## face-centered cubic titanium
DFT-PBEsol results
remark: doubtful
electron-phonon coupling constant λ: 1.187
experimental value: Ti (P63/mmc): electron–phonon coupling constant = 0.38 (by McMillan's formula, from Tc and Debye temperature, mu* = 0.13)

## cubic lithium antimonide, +1.6% biaxial strain parallel to (001), zero out-of-plane strain
DFT (LDA) results
hole mass (harmonic mean over directions): 0.279 m_e
energy relative to the unstrained cell: 2.015 meV/atom
mean in-plane stress, positive in tension: 1.217 GPa

## cuprite copper(I) oxide
HSE03 results
calculated band gap: 1.83 eV
experimental value: band gap = 2.0 eV (bulk)

## silver
BLYP results
bulk modulus: 68 GPa
experimental value: bulk modulus = 100 GPa (fcc, commercial purity)

## AlTi (space group P63/mmc)
DFT-PBE results
density of states within about 0.2 eV of the Fermi level: 1.193 states/eV per atom
mean Fermi velocity: 2.985 10⁵ m/s

## tetragonal PTO (space group P4mm), -3% biaxial strain parallel to (001), zero out-of-plane strain
DFT-PBEsol results
calculated band gap: 1.55 eV

## Ca3NSb (space group Pm-3m), +1.6% uniaxial deformation along [001]
DFT-PBEsol results
mean electron mass: 0.15 m_e

## InGaNAs (space group Pmm2)
DFT-PBEsol results
density of states within about 0.2 eV of the Fermi level: 0.239 states/eV per atom
mean Fermi velocity: 5.277 10⁵ m/s
Drude plasma energy (mean over directions): 3.271 eV
resistivity times mean free path, ρλ (mean over directions): 27.11 10⁻¹⁶ Ω m²

## cubic BaSnO3 (space group Pm-3m), at 10 GPa
DFT-PBEsol results
shear modulus (Hill average): 114.0 GPa
Young's modulus (Hill average): 287.3 GPa
elastic constant C11: 368.4 GPa
elastic constant C12: 114.9 GPa
elastic constant C44: 106.2 GPa
experimental value: BaSnO3 (Pm-3m) at ambient pressure: shear modulus = 99.9 GPa (polycrystal, 95% dense, ultrasonic pulse-echo), Young's modulus = 244 GPa (ceramic, 298 K, 95% dense)

## zinc-blende ZnS (space group F-43m), +1.6% equibiaxial strain in (001)
DFT-r2SCAN results
hole mass (harmonic mean over directions): 0.397 m_e
energy relative to the unstrained cell: 2.677 meV/atom
mean in-plane stress, positive in tension: 1.387 GPa
experimental value: unstrained ZnS (zincblende, F-43m): hole mass = 0.59 m_e (300 K)

## D022 tantalum trialuminide
DFT (LDA) results
volume: 15.2 Å³/atom
experimental value: volume = 15.75 Å³/atom (293 K, diffraction)

## CdHg3Te4 (space group P-43m)
DFT-PBEsol results
bulk modulus: 42 GPa

## Y2ScGaN4 (space group R-3m)
DFT-PBEsol results
mean electron mass: 0.30 m_e

## B2NAs (space group P-4m2)
r2SCAN+rVV10 results
energy of formation: -0.01 eV/atom

## Hf2WCN2 (space group P3m1)
DFT-PBEsol results
elastic constant C33: 766.1 GPa
elastic constant C44: 139.7 GPa
Drude plasma energy (mean over directions): 3.879 eV
Drude plasma energy (in the basal plane): 4.549 eV
Drude plasma energy (along c): 1.936 eV
resistivity times mean free path, ρλ (mean over directions): 12.03 10⁻¹⁶ Ω m²

## hcp scandium, under an applied pressure of 4.5 GPa
DFT-r2SCAN results
phonon-limited resistivity at 300 K: 54.3 μΩ cm
experimental value: Sc (α, P63/mmc) at ambient pressure: resistivity = 56.2 μΩ cm (298 K)